DFT results

Compound; Space group; Case; Functional; Remark; Result; measured
bilayer ruthenate Ru2Ca3O7; -; (100) surface; r²SCAN; on (100), O next to Ca, H to O; energy of H2O's fragments side by side in r2SCAN -1.30 eV; -
tetragonal GaCo16Nb16Ge15; P-42m, tetragonal; -; GGA-PBEsol; -; formation energy -0.56 eV/atom; -
hexagonal Mo2Ta7RbN10; P63/mmc, hexagonal; -; r²SCAN+rVV10; -; formation energy -1.15 eV/atom; -
monoclinic Nb8Al7FeO32; Pm, monoclinic; -; r²SCAN; -; "shear modulus 79 GPa; Young's modulus 208 GPa"; -
Cu2GaAlTe4; I-4; -; r²SCAN; -; theoretical least direct gap 1.06 eV; Cu2GaAlTe4 (alloy, I-42d): band gap = 1.45 eV (nanostructure)
monoclinic Bi4RhNi; P21/c, monoclinic; (100) surface, ISPIN = 1; r²SCAN+rVV10; -; surface energy 0.85 J/m2; -
triclinic Zr5Y2O13; P1, triclinic; -; r²SCAN; -; bulk modulus 199 GPa; -
monoclinic CrPSe3; C2/m, monoclinic; -; r²SCAN; -; formation energy -0.41 eV/atom; -
orthorhombic Ir3Mn2Ge2; Immm, orthorhombic; -; r²SCAN; -; "largest atomic moment 3.71 μB; magnetisation 0.00 T; size of the spin polarisation at Fermi level 0.00 %; lead of parallel spins over the best other order -196.6 meV per magnetic atom"; -
tetragonal Al2ThLa9N5; P4/mmm, tetragonal; -; GGA-PBEsol; -; "shear modulus 47 GPa; Young's modulus 120 GPa"; -
tetragonal Nb4Ta14NaS4; P4/mmm, tetragonal; -; r²SCAN; -; volume 18.6 Å³/atom; -
tetragonal TlSiTe2; P-421c, tetragonal; -; r²SCAN+rVV10; -; "density 6.15 g/cm³; energy above competing phases 47 meV/atom; cohesive energy 3.22 eV/atom"; -
hexagonal Ta; P6/mmm, hexagonal; -; r²SCAN; -; "density 16.11 g/cm³; cohesive energy 7.84 eV/atom; states at Fermi level 0.841 per eV per atom"; "Ta (Im-3m): cohesive energy = 8.02 eV per atom (sublimation energy); Ta (bcc, Im-3m): density = 16.68 g/cm³"
theta-Al2O3; -; -; HSE06 (on a learned potential's structures, which DFT didn't relax again where its forces were small, with any size correction from that potential's own relaxations, and in HSE06's lattice); here with no correction for the supercell's size; migration barrier for interstitial Cu along the easiest path, by HSE06 0 eV; -
tetragonal V2La3N6; I4/mmm, tetragonal; helium interstitial (He_i); r²SCAN; -; "binding energy of one added He atom -1.19 eV; volume that one added He atom takes up 4.0 Å³; change of the cell's net moment with one He atom added 0.00 μB"; -
tetragonal MgPbAg2S4; I-4, tetragonal; (100) surface; r²SCAN; may be polar; surface energy 0.52 J/m2; -